DFT results

Formula; Symmetry; System; Theory; Remark; Result; lab value
YSb3Se6; No. 11; -; HSE06 with spin-orbit coupling; -; calculated band gap 0.94 eV; -
tetragonal inverse spinel Zn2GeO4; -; -; HSE06; -; "calculated least direct gap 3.76 eV; calculated band gap with spin-orbit coupling 3.74 eV"; Zn2GeO4 (R-3): band gap = 4.9 eV (300 K), band gap = 4.68 eV
Nb5Ru (131); No. 65; -; r2SCAN; on (131), next to Nb; "barrier to splitting adsorbed N2 in r2SCAN 0.69 eV; energy of N2's fragments side by side in r2SCAN -4.00 eV"; -
Ba3(BO3)As; No. 194; -; HSEsol; -; volume 22.3 Å³/atom; volume = 22.50 Å³/atom (diffraction)
eta-carbide Mo4Co2C; -; -; r2SCAN; -; formation energy -0.01 eV/atom; -
Mn2Sb3O6Br; P2/c; -; r2SCAN+U+rVV10; -; bulk modulus 33 GPa; -
CdZn4Se4S; No. 44; -; HSE06; -; magnetic moment 0.00 μB/atom; -
Cu2GaAlSe4; No. 82; -; r2SCAN; -; bulk modulus 71 GPa; -
HfTi3; No. 191; spin-unpolarized; r2SCAN+rVV10; -; volume 18.3 Å³/atom; -
Sc2Zr3N4 (10-13); No. 164; -; r2SCAN; -; adsorption energy of F by r2SCAN -3.23 eV; -
GaAlTe3; Cc; -; HSE06; -; calculated least direct gap 1.83 eV; -
Sc4V23NiGe24; C2; -; PBEsol; -; "density 6.88 g/cm³; energy above competing phases 14 meV/atom; states at Fermi level 0.36 per eV per atom"; -
SrFe2(P2O7)2; No. 2; -; r2SCAN+U+rVV10; -; "shear modulus 47 GPa; Young's modulus 118 GPa"; -
Sc8C4N; R-3m; -; r2SCAN; -; volume 15.8 Å³/atom; -
Ti3Bi; Cmcm; no spin; r2SCAN; -; formation energy -0.14 eV/atom; -
Hg8Cd15ReSe16S8; P1; -; r2SCAN; -; "density 6.21 g/cm³; energy above competing phases 104 meV/atom; cohesive energy 2.41 eV/atom; states at Fermi level 0.07 per eV per atom"; -